r2SCAN meta-GGA run on Hg1 Sb3 in I4/mmm finished: volume = 26.7 Å³/atom
PET-OMat-S+D3(BJ) (machine-learned potential) run on Ga1 N4 Sc2 Y1 in Cm, at 4 GPa finished: volume = 11.5 Å³/atom
PBE+D3(BJ) run on AuGaH4 in Cmmm (remark: doubtful) finished: volume = 11.0 Å³/atom
r2SCAN meta-GGA run on cubic CdF2 finished: volume = 13.1 Å³/atom; vs observed: volume 13.03 Å³/atom (diffraction)
DFT (PBEsol) run on Cr2O3 in R-3c, -1.5% uniaxial strain along [0001] finished: volume = 9.3 Å³/atom; vs observed: unstrained Cr2O3 (R-3c): volume 9.66 Å³/atom (diffraction)
DFT (PBEsol) run on PdPt3Ni4Si8 in Pm finished: volume = 13.4 Å³/atom
DFT (PBEsol) run on ordered W0.25Mo0.75 in P-1 finished: volume = 15.4 Å³/atom
PBE+D3(BJ) run on 1T-IrTe2 finished: volume = 23.7 Å³/atom; vs observed: IrTe2 (C2): volume 23.77 Å³/atom (100 K, diffraction)
DFT (PBE) run on Zr2SnO3 in P-6m2 (remark: doubtful: it relaxed to a cell whose proportions differ from the given one's by over 8%) finished: volume = 17.3 Å³/atom
SCAN run on Pt in Fm-3m finished: volume = 14.8 Å³/atom; vs observed: volume 15.08 Å³/atom (diffraction)
SevenNet-l3i5 (machine-learned potential) run on HfVO4 in I41md finished: volume = 11.6 Å³/atom
PBE+U run on Cu5 Mn2 O6 in P-31m finished: volume = 11.1 Å³/atom